Relaxed structures from a DFT study of P on Cd's site in CdS (F-43m)

They can include metastable forms and reference structures, such as a clean host or a free molecule. Learned potentials proposed many of the starting structures, and made any amorphous part.

A periodic cell (Cd26PS27, charge +1), relaxed in r2SCAN with forces of up to 0.16 eV/Å left:
54
Lattice="-8.8163 0 8.8163 0 8.8163 8.8163 -8.8163 8.8163 0" pbc="T T T"
Cd -2.946 2.943 0.105
Cd -5.903 3.037 2.91
Cd -5.904 8.742 2.912
Cd -3.026 0.043 3.023
Cd -0.084 2.946 2.952
S -4.413 4.463 4.401
S -7.399 7.36 4.408
S -10.316 10.307 4.44
Cd -5.789 0.05 5.789
Cd -8.713 2.941 5.871
Cd -2.924 3.04 5.89
Cd -5.886 5.932 5.869
Cd -2.912 8.717 5.904
Cd -8.838 8.85 5.899
Cd -5.865 11.703 5.875
S -10.296 7.343 7.335
S -13.189 10.31 7.317
S -7.351 4.44 7.356
S -4.422 7.354 7.392
S -7.366 10.298 7.362
S -10.269 13.306 7.363
Cd -5.865 2.948 8.732
Cd -8.817 5.935 8.815
Cd -5.912 8.847 8.832
Cd -11.729 8.851 8.793
Cd -8.82 11.811 8.811
P -8.795 17.554 8.833
Cd -11.786 14.7 8.876
S -16.366 10.146 10.073
S -13.22 7.362 10.236
S -10.274 4.44 10.282
S -7.332 7.337 10.3
S -10.269 10.3 10.267
S -4.446 10.301 10.313
S -13.25 13.149 10.299
S -7.371 13.308 10.261
S -10.393 16.232 10.375
Cd -11.759 5.933 11.749
Cd -8.798 8.849 11.72
Cd -14.704 14.659 11.747
Cd -11.76 11.702 11.768
Cd -8.888 14.704 11.772
S -10.236 7.357 13.212
S -13.217 10.198 13.234
S -7.317 10.304 13.184
S -16.153 13.15 13.203
S -13.221 16.087 13.23
S -10.285 13.144 13.262
Cd -17.574 14.703 14.667
Cd -11.74 14.656 14.711
S -16.082 16.246 16.068
S -13.19 13.148 16.167
S -10.032 10.097 16.413
Cd -14.677 14.709 17.566

A periodic cell (Cd26PS27, charge +2, atomic moments summing to 0.6 μB), relaxed in r2SCAN with forces of up to 0.10 eV/Å left:
54
Lattice="-8.8163 0 8.8163 0 8.8163 8.8163 -8.8163 8.8163 0" pbc="T T T"
Cd -2.983 2.978 0.104
Cd -5.887 2.98 2.927
Cd -8.814 5.881 2.947
Cd -5.87 8.746 2.946
Cd -2.988 0.051 2.987
Cd -0.092 2.972 2.98
S -4.407 4.419 4.407
S -7.372 7.355 4.41
S -10.288 10.276 4.428
Cd -5.827 0.057 5.826
Cd -8.712 2.978 5.834
Cd -2.931 2.976 5.885
Cd -11.745 5.877 5.889
Cd -5.874 5.899 5.871
Cd -0.01 5.877 5.866
Cd -2.952 8.732 5.863
Cd -8.818 8.831 5.911
Cd -5.879 11.739 5.881
S -10.292 7.344 7.34
S -13.203 10.277 7.345
S -7.358 4.425 7.362
S -4.413 7.354 7.375
S -7.35 10.294 7.351
S -10.27 13.249 7.362
Cd -5.838 2.973 8.723
Cd -14.686 5.884 8.823
Cd -8.816 5.936 8.814
Cd -2.954 5.875 8.809
Cd -11.721 8.832 8.813
Cd -5.915 8.832 8.817
Cd -8.817 11.757 8.815
P -8.806 17.595 8.825
S -16.398 10.068 10.042
S -10.218 16.322 10.21
S -10.267 4.423 10.273
S -7.338 7.342 10.294
S -13.22 7.356 10.26
S -10.282 10.294 10.282
S -4.429 10.275 10.29
S -13.235 13.195 10.29
S -7.363 13.252 10.27
Cd -5.888 5.876 11.745
Cd -8.815 8.831 11.716
Cd -11.759 5.898 11.756
Cd -11.752 11.739 11.753
S -10.257 7.354 13.219
S -13.222 10.251 13.228
S -7.342 10.277 13.201
S -16.161 13.197 13.217
S -10.286 13.195 13.239
S -13.224 16.129 13.227
S -13.213 13.197 16.166
S -16.244 16.337 16.24
S -10.019 10.04 16.425
